Calculated properties

| formula | space group | system | functional | remark | result | measured |
|---|---|---|---|---|---|---|
| pyrite-type cadmium peroxide | - | - | DFT (r2SCAN) | - | magnetic moment 0.00 μB per atom | - |
| HgAgPd2 | I4/mmm | (3 0 1) surface plane | DFT-PBEsol | - | work function 4.71 eV | - |
| BaMgZnSb2 | P3m1 | - | DD-r2SCANH with spin-orbit coupling | - | calculated band gap 0.73 eV | - |
| Cs2BeTiO4 | F-43m | - | DFT (r2SCAN) | - | bulk modulus 92 GPa | - |
| MgGeTeO6 | P4_2nm | temperature: 300 | Boltzmann equation in PET-MAD, on a structure that the potential relaxed and DFT didn't | - | share of the lattice thermal conductivity that is tunnelling between modes at 300 K by the Boltzmann equation in a learned potential 1.35 %; share of the heat-carrying phonons' scattering that is by four-phonon collisions at 300 K by the Boltzmann equation in a learned potential 3.0 %; free path beyond which half of the heat is carried at 300 K by the Boltzmann equation in a learned potential 89.8 nm; lattice thermal conductivity along a at 300 K by the Boltzmann equation in a learned potential 22.10 W/(m K); lattice thermal conductivity along b at 300 K by the Boltzmann equation in a learned potential 22.10 W/(m K); lattice thermal conductivity along c at 300 K by the Boltzmann equation in a learned potential 26.31 W/(m K) | - |
| Pb2Tb2Ca4CO | P4/mmm | - | DFT (r2SCAN) | 4f levels left out | calculated band gap 0.00 eV | - |
| Al4Ru3Ni | P4/mmm | - | DFT (LDA) | - | bulk modulus 219 GPa | - |
| B2PN | I-42d | - | DFT (r2SCAN) | - | bulk modulus 242 GPa | - |
| Cr2PN3 | Cmc2_1 | - | hybrid DFT (HSE06) | - | calculated least direct gap 2.13 eV | - |
| gallium nitride (GaN) | P4/nmm | - | G0W0 from r2SCAN | - | lifetime of electrons 15 eV above the conduction bottom by G0W0 1.10 fs | - |
| Co20CrHf2B6 | Fm-3m | - | DFT (r2SCAN) | - | formation energy -0.21 eV per atom | - |
| Ir2Os2LaSrSi4 | C222 | - | DFT (r2SCAN) | - | formation energy -0.86 eV per atom | - |
| Bi2SrO4 | R-3m | - | HSE06+D3 | without LO-TO splitting | highest zone-center phonon 718 cm⁻¹ | - |
| Ag6Sn9GeP12 | I-4 | temperature: 900, bands: hse06, carriers: electrons, doping: 19 | r2SCAN's bands fitted to HSE06's (with spin-orbit coupling) | - | band gap of the bands used, in HSE06 with spin-orbit coupling 0.80 eV | - |
| scandium oxide (Sc2O3) | C2/m | spin-unpolarized | DFT (r2SCAN) | - | density 3.81 g/cm³; cohesive energy 7.09 eV/atom | Sc2O3 (Ia-3): density 3.86 g/cm³ (calculated theoretical (pore-free) density), cohesive energy 7.03 eV per atom (with the zero-point motion left in, extrapolated to 0 K, from enthalpies of formation and atomisation) |
| InCsAs4 | C2 | - | r2SCAN+rVV10 | - | bulk modulus 21 GPa | - |
| BeCo3Si4 | P4/mmm | - | DFT-PBEsol | - | volume 11.3 Å³ per atom | - |
| CsCl-type CoSc | - | - | DFT (r2SCAN) | - | largest atomic moment 1.18 μB; magnetisation 0.00 T; size of the spin polarisation at Fermi level 0.00 % | - |
| Al2B5 | R-3m | - | DFT (r2SCAN) | - | volume 8.5 Å³ per atom | - |
| MoNbCN | Pmm2 | - | DFT (r2SCAN) | - | magnetic moment 0.00 μB per atom | - |
| YCu3Be2 | P6/mmm | - | DFT (r2SCAN) | - | calculated band gap 0.00 eV | - |
| rock-salt iron mononitride | - | - | hybrid DFT (HSE06) | - | highest vibration at Γ, without the longitudinal shift, in HSE06 216 cm⁻¹; scattering efficiency of the strongest Raman line above 50 cm⁻¹ in HSE06 0.0 10⁻⁹ per cm and steradian; scattering efficiency of all the Raman lines above 50 cm⁻¹, longitudinal ones aside, in HSE06 0.0 10⁻⁹ per cm and steradian | - |
| EuZnIn | Pnma | - | DFT (r2SCAN) | - | mean linear thermal expansion at 300 K in the full quasi-harmonic approximation by r2SCAN 20.5 10⁻⁶/K; share of the positive part of the expansion at 300 K that modes with a negative Grüneisen parameter cancel, by r2SCAN 0.00 %; product of Young's modulus and the square of r2SCAN's mean linear expansion at 300 K 25.0 J/(m³ K²) | - |
| RuAl2 | P63/mmc | - | HSE06+D3 | - | calculated band gap 0.00 eV | RuAl2 (Fddd): band gap 0.3 eV (polycrystal, 95% dense, Arrhenius fit of resistivity above 500 K) |
| IrTaSi | Pnma | - | DFT (r2SCAN) | - | formation energy -0.88 eV per atom | - |
| WTa2MgDy2N6 | Cmcm | (3 1 0) surface plane | DFT (r2SCAN) | - | surface energy 2.22 J/m² | - |
| V2ZnK2O7 | P-42_1m | (1 0 2) surface plane | r2SCAN+rVV10 | perhaps lowered by a distortion | surface energy 0.51 J/m² | - |
| HgZn3Sb8 | P21 | - | r2SCAN+rVV10 | - | formation energy -0.01 eV per atom | - |
| V3Ni2CuCa2O12 | P2_1/c | - | r2SCAN+U | - | density 4.02 g/cm³; energy above competing phases 28 meV/atom | - |
| Ta2CaSi4O14 | Pmc2_1 | - | DFT (r2SCAN) | - | shear modulus 55 GPa; Young's modulus 134 GPa | - |
| phenakite-type Be2GeO4 | - | temperature: 300 | DFT (r2SCAN) | - | lattice thermal conductivity along c at 300 K by the Boltzmann equation in r2SCAN 40.92 W/(m K); rise in the lattice thermal conductivity in r2SCAN at 300 K with one isotope of each element 5.2 % | - |
| beta-boron oxide | - | - | hybrid DFT (HSE06) | - | calculated band gap 10.63 eV | B2O3 (α, hexagonal, P3121): band gap 9.0 eV |